ZrSi4C5 in P3m1, on the lattice of TiSi4C5 by SCAN+rVV10 -> calculated energy band gap 1.30 eV
CdZnSe2 in R3m, +1% biaxial strain in the (0001) plane by HSE -> calculated energy band gap 1.69 eV; vs lab value: unstrained CdZnSe2 (alloy, F-43m): band gap 2.1 eV (experimental value quoted from Adachi's 2009 compilation)
2H-TaS<sub>2</sub>, +3% uniaxial strain along [1-100] by HSEsol+SOC -> calculated energy band gap 0.00 eV
Ti<sub>2</sub>Ta<sub>4</sub>CN<sub>5</sub> in No. 156 by HSE -> calculated energy band gap 0.00 eV
Be2SSe in I-42d, at 5 GPa by HSE -> calculated energy band gap 3.60 eV
In<sub>4</sub>Sb<sub>3</sub>Se in No. 121 by LDA -> calculated energy band gap 0.00 eV
Zn<sub>4</sub>Sb<sub>2</sub>IBr in No. 82 by r²SCAN -> calculated energy band gap 1.49 eV
MoPd<sub>2</sub> in No. 63 by GGA-PBEsol -> calculated energy band gap 0.00 eV